Calculated properties

* NbZrCN [P4/mmm]: PBEsol unit-cell parameter a 3.176 Å, lattice parameter c 4.533 Å
* Ta3Al5 [P4/mmm], Si substituting for Al (next to 8 Al and 4 Ta), 5% Si: r2SCAN unit-cell parameter a 3.944 Å, lattice parameter c 8.270 Å, mean distance between the dopant and its 12 nearest neighbours 2.801 Å, relative change in volume per atom -0.312 %
* Bi4Sb2Te9 [C2/m]: PBE+D3(BJ) unit-cell parameter a 22.60 Å, lattice parameter b 4.346 Å, lattice parameter c 11.25 Å, mass per unit volume 7.479 g/cm³, average nearest-neighbour interatomic distance 3.065 Å, β (conventional cell) 116.5 °
* Pt3S2Se4 [P-3m1], Cl substituting for Se (site 2 of 2), 1 in 16: PBE+D3(BJ) unit-cell parameter a 3.701 Å, lattice parameter c 14.44 Å, mean distance between the dopant and its 3 nearest neighbours 2.547 Å, relative change in volume per atom 0.543 %
* CdHg₂Te₃, slab model of the (010) surface, approximately 14 Å thick, {110} in cubic notation: PBEsol unit-cell parameter a 4.617 Å, lattice parameter b 6.489 Å, average nearest-neighbour interatomic distance 2.778 Å, distance between the outermost atomic planes 11.90 Å
* NiBi₂TiS₆ [R3]: PBEsol (remark: not the ground state) unit-cell parameter a 6.556 Å, lattice parameter c 16.40 Å
* ordered AlP₀.₅As₀.₅ [P3m1]: LDA unit-cell parameter a 3.912 Å, lattice parameter c 19.14 Å
* Sc₂BiAlO₆ [R3]: PBEsol unit-cell parameter a 5.338 Å, lattice parameter c 14.32 Å, mass per unit volume 5.948 g/cm³, average nearest-neighbour interatomic distance 2.002 Å, average distance between Sc and its 6 nearest neighbours 2.119 Å
* Nb₂CSn MAX phase, O incorporated on the C sublattice, doped with 25% oxygen: r2SCAN unit-cell parameter a 3.308 Å, lattice parameter c 13.48 Å, mean distance between the dopant and its 6 nearest neighbours 2.160 Å, relative change in volume per atom 0.428 %
* SrAl₂Si₂ [P3̄m1]: PBE unit-cell parameter a 4.208 Å, lattice parameter c 7.431 Å; vs experiment: a = 4.19, c = 7.429 Å (trigonal CaAl2Si2-type, powder XRD)
* ordered Ge₀.₃₇₅Si₀.₆₂₅ [Pm], Sb incorporated on the Ge sublattice (site 2 of 3), 1-in-12 replacement: r2SCAN unit-cell parameter a 6.789 Å, lattice parameter b 3.920 Å, lattice parameter c 6.786 Å, mean distance between the dopant and its 4 nearest neighbours 2.595 Å, relative change in volume per atom 1.355 %
* W6RhPt [P4/mmm], Zn substituting for Pt, 1 in 4: PBEsol unit-cell parameter a 3.944 Å, lattice parameter c 7.851 Å, mean distance between the dopant and its 12 nearest neighbours 2.779 Å, relative change in volume per atom -0.262 %
* CuSn3O4 [P4mm]: r2SCAN+rVV10 unit-cell parameter a 3.803 Å, lattice parameter c 8.998 Å
* HfMoN₂ [P3m1], Na incorporated on the Hf sublattice, 1-in-9 replacement: PBEsol unit-cell parameter a 2.970 Å, lattice parameter c 5.494 Å, mean distance between the dopant and its 6 nearest neighbours 2.307 Å, relative change in volume per atom -0.382 %
* GeSi2N4 [Pm], In substituting for Ge (site 1 of 2), 1 in 4: PBE unit-cell parameter a 7.808 Å, lattice parameter b 3.015 Å, lattice parameter c 7.934 Å, mean distance between the dopant and its 4 nearest neighbours 2.033 Å, relative change in volume per atom 3.551 %
* ordered Cd₀.₅Zn₀.₅Se [R3m]: LDA unit-cell parameter a 4.082 Å, lattice parameter c 20.21 Å, mass per unit volume 5.735 g/cm³, average nearest-neighbour interatomic distance 2.461 Å, minimum distance between any two atoms 2.405 Å
* Ta₃CrSe₈, As incorporated on the Se sublattice (site 3 of 4) in a sheet, 1-in-24 replacement: LDA unit-cell parameter a 3.398 Å, lattice parameter b 11.59 Å, distance between the outermost atomic planes 3.352 Å, mean distance between the dopant and its 3 nearest neighbours 2.577 Å, ΔA_atom/A_atom 0.099 %
* ordered Cd₀.₄Zn₀.₆Se₀.₄Te₀.₆ [R3m], P incorporated on the Te sublattice (next to 1 Cd and 3 Zn), doped with 11.1% phosphorus: PBE unit-cell parameter a 4.299 Å, mean distance between the dopant and its 4 nearest neighbours 2.386 Å, relative change in volume per atom -3.049 %
* TiSi₃C₄ [P3m1]: PBEsol unit-cell parameter a 3.134 Å, lattice parameter c 10.30 Å, mass per unit volume 3.414 g/cm³, average nearest-neighbour interatomic distance 1.900 Å, minimum distance between any two atoms 1.863 Å
* cubic rhenium trioxide, Ta incorporated on the Re sublattice, doped with 25% tantalum: PBE unit-cell parameter a 3.827 Å, mean distance between the dopant and its 6 nearest neighbours 1.964 Å
* ordered In₀.₂₅Al₀.₇₅P₀.₂₅As₀.₇₅ [Pm]: PBEsol unit-cell parameter a 6.633 Å, lattice parameter b 4.038 Å, lattice parameter c 6.999 Å
* MgCd₂Zn₃O₆ [Cm]: PBEsol unit-cell parameter a 12.35 Å, lattice parameter b 3.331 Å, lattice parameter c 7.973 Å, mass per unit volume 5.689 g/cm³, average nearest-neighbour interatomic distance 2.002 Å, β (conventional cell) 105.5 °
* ordered In₀.₄Al₀.₆ [P1̄]: PBEsol unit-cell parameter a 3.050 Å, lattice parameter b 5.697 Å, lattice parameter c 6.250 Å, mass per unit volume 5.043 g/cm³, average nearest-neighbour interatomic distance 2.842 Å, average distance between In and its 12 nearest neighbours 3.170 Å
* In4GaTe5 [C2/m]: PBEsol unit-cell parameter a 14.26 Å, lattice parameter b 4.292 Å, lattice parameter c 10.54 Å, mass per unit volume 6.907 g/cm³, average nearest-neighbour interatomic distance 3.013 Å, β (conventional cell) 119.6 °
* sylvanite AuAgTe₄: PBEsol unit-cell parameter a 8.828 Å, lattice parameter b 4.369 Å, lattice parameter c 10.12 Å; vs experiment: b = 4.478 Å (X-ray structure refinement, on the paper's own axes)
* Fe₃CoPd₄Ni₄ [Pmm2], Mn incorporated on the Fe sublattice (next to 4 Co, 4 Ni and 4 Pd), doped with 16.7% manganese: PBEsol unit-cell parameter a 3.632 Å, lattice parameter b 3.639 Å, lattice parameter c 11.10 Å, mean distance between the dopant and its 12 nearest neighbours 2.574 Å, relative change in volume per atom 0.487 %
* MAX-phase Ti₂CGa, Pb incorporated on the Ga sublattice, doped with 12.5% lead: r2SCAN unit-cell parameter a 3.087 Å, lattice parameter c 13.44 Å, mean distance between the dopant and its 12 nearest neighbours 2.994 Å, relative change in volume per atom 1.603 %
* HgAl₂Se₄ [C2]: PBEsol unit-cell parameter a 8.115 Å, lattice parameter b 10.78 Å, lattice parameter c 5.739 Å, mass per unit volume 5.338 g/cm³, average nearest-neighbour interatomic distance 2.444 Å, average distance between Al and its 4 nearest neighbours 2.409 Å; vs experiment: HgAl2Se4 (spinel, Fd-3m): density = 6.06 g/cm³ (metastable high-pressure phase, X-ray density)
* GdY [P6̄m2]: PBEsol unit-cell parameter a 3.565 Å, lattice parameter c 5.650 Å, mass per unit volume 6.574 g/cm³, average nearest-neighbour interatomic distance 3.495 Å, average distance between Gd and its 12 nearest neighbours 3.530 Å
* B1 hafnium monocarbide, Cl incorporated on the C sublattice, 1-in-16 replacement: PBE unit-cell parameter a 4.685 Å, mean distance between the dopant and its 6 nearest neighbours 2.512 Å, relative change in volume per atom 2.476 %
* NbSiC₂ [P3m1]: PBEsol unit-cell parameter a 3.207 Å, lattice parameter c 16.35 Å
* In4N3P [P-43m]: r2SCAN unit-cell parameter a 5.225 Å